DFT results

FePt2Ni2 (space group #160) / DFT-r2SCAN / volume 13.1 Å³/atom
In3GaAl2AsSb5 (space group #1) / MACE-MPA-0 (machine-learned potential) / volume 31.6 Å³/atom
CaRhSiN (space group P4/nmm) / r2SCAN+D3(BJ) / volume 15.4 Å³/atom
HfTiCu (space group #129) / r2SCAN+D3(BJ)-ATM / volume 16.6 Å³/atom
Ni5PdGe3 (space group #38) / SOGGA / volume 12.0 Å³/atom
Au4Ag3 (space group #71) / DFT-PBEsol / volume 16.8 Å³/atom
ScYAsSb (space group R3m) / DFT-PBEsol / volume 24.0 Å³/atom
In3GaAl2AsP5 (space group Cm) / PET-OMAD-S (machine-learned potential) / volume 23.2 Å³/atom
MgInSiN3 (space group #9) / PET-MAD-S 1.6 (machine-learned potential) / volume 12.1 Å³/atom
α′-Ga2S3 (space group #9) / WC / volume 21.2 Å³/atom [observed: volume = 21.34 Å³/atom (294 K, diffraction)]
ordered Rb2Zr0.5Ti0.5Sb2 (space group #23) / DFT-r2SCAN / volume 42.5 Å³/atom
β-SrHN / PET-OMat-S (machine-learned potential) (remark: doubtful: it relaxed to a cell whose proportions differ from the given one's by over 8%) / volume 14.7 Å³/atom